{"compound": "perovskite CrDyO₃", "method": "r2SCAN+rVV10", "ΔEf [eV per atom]": -3.3}
{"compound": "GeO₄Ti", "space_group": "Cmcm, orthorhombic", "method": "r²SCAN", "total magnetic moment per atom [μB per atom]": 0.0}
{"compound": "cupromolybdite (Cu₃Mo₂O₉)", "system": "(101) face, slab: large", "method": "r²SCAN", "H₂O adsorption energy (r2SCAN) [eV]": -0.77, "NH₃ adsorption energy (r2SCAN) [eV]": -1.10, "E_ads(H₂O) − E_ads(NH₃) (r2SCAN) [eV]": 0.336}
{"compound": "FZr", "space_group": "Fm3̄m, cubic", "system": "treated as non-magnetic", "method": "r²SCAN", "ΔEf [eV per atom]": -1.4}
{"compound": "La₃OZn(010) surface", "space_group": "Imma, orthorhombic", "method": "r2SCAN+rVV10", "surface energy [J/m^2]": 1.0}
{"compound": "Zr3Al", "space_group": "P63/mmc", "method": "r²SCAN", "volume per atom [Å³ per atom]": 21, "measured": "Zr3Al (Pm-3m): volume = 21.18 Å³/atom (diffraction)"}
{"compound": "Ag₄Se₃Tl(111) surface", "space_group": "P4/mmm, tetragonal", "method": "r²SCAN", "electron work function [eV]": 5.3}
{"compound": "LaFeNi8Ge4", "space_group": "Fmm2", "method": "r²SCAN", "total magnetic moment per atom [μB per atom]": 0.0}
{"compound": "GaLa₁₂Ni₆(111) surface", "space_group": "Im3̄, cubic", "system": "treated as non-magnetic", "method": "r²SCAN", "electron work function [eV]": 2.9}
{"compound": "CuFe₂Ni₉(001) surface", "space_group": "P4/mmm, tetragonal", "method": "r²SCAN", "surface energy [J/m^2]": 2.3}
{"compound": "Nb3Mo2Ru", "space_group": "Cmmm", "system": "(010) surface", "method": "r²SCAN", "surface energy [J/m^2]": 2.7}
{"compound": "CdC₂O₂N₂H₆I₂(010) surface", "space_group": "P1̄, triclinic", "method": "r2SCAN+rVV10", "surface energy [J/m^2]": 0.1}
{"compound": "Cl₃HgTl(111) surface", "space_group": "Pnma, orthorhombic", "method": "r2SCAN+rVV10", "surface energy [J/m^2]": 0.3}
{"compound": "Na6Hf2O7", "space_group": "C2/c", "method": "r2SCAN+rVV10", "compression modulus [GPa]": 94}
{"compound": "Bi₂Br₃I₆Rb₃(201) surface", "space_group": "P2₁/c, monoclinic", "method": "r2SCAN+rVV10", "surface energy [J/m^2]": 0.2}
{"compound": "α-O₆SrTa₂(201) surface", "method": "r2SCAN+rVV10", "depth of the conduction band minimum below the vacuum level in semilocal DFT [eV]": 2.65, "semilocal ionization energy [eV]": 6.52}
{"compound": "ZrIrSn", "space_group": "P-62m", "method": "r²SCAN", "Wulff shape elongation": 1, "flatness of the Wulff polyhedron": 1.2, "Wulff area fraction of the main facet family [%]": 61, "mean surface energy of the equilibrium morphology [J/m^2]": 1.483, "nanoparticle formation energy (size 5 nm) [eV per atom]": -0.587, "degree of sphericity of the equilibrium crystal habit": 0.94}
{"compound": "triclinic Bi₂Rh", "method": "r2SCAN+rVV10", "total magnetic moment per atom [μB per atom]": 0.0}
{"compound": "BrCd₂Sb", "space_group": "I4̄2d, tetragonal", "method": "r2SCAN+rVV10", "ΔEf [eV per atom]": -0.4}
{"compound": "Hf3ZrO8", "space_group": "I-42m", "method": "r²SCAN", "ΔEf [eV per atom]": -3.7}
{"compound": "Ag₂Ca", "space_group": "P6₃/mmc, hexagonal", "method": "r²SCAN", "volume per atom [Å³ per atom]": 22, "measured": "Ag2Ca (Imma): volume = 23.05 Å³/atom (diffraction)"}
{"compound": "InMoO₄", "space_group": "Cmmm, orthorhombic", "method": "r²SCAN", "ΔEf [eV per atom]": -2.0}
{"compound": "MgSe₄Zn₃", "space_group": "I4̄2m, tetragonal", "method": "G₀W₀@r2SCAN (with r2SCAN's spin-orbit coupling added)", "calculated minimum direct band gap (G0W0+SOC) [eV]": 3.02, "calculated Eg,dir − Eg (G0W0+SOC) [eV]": 0.00}
{"compound": "Y2CdGe2", "space_group": "P4/mbm", "system": "(301) surface", "method": "r²SCAN", "electron work function [eV]": 3.6}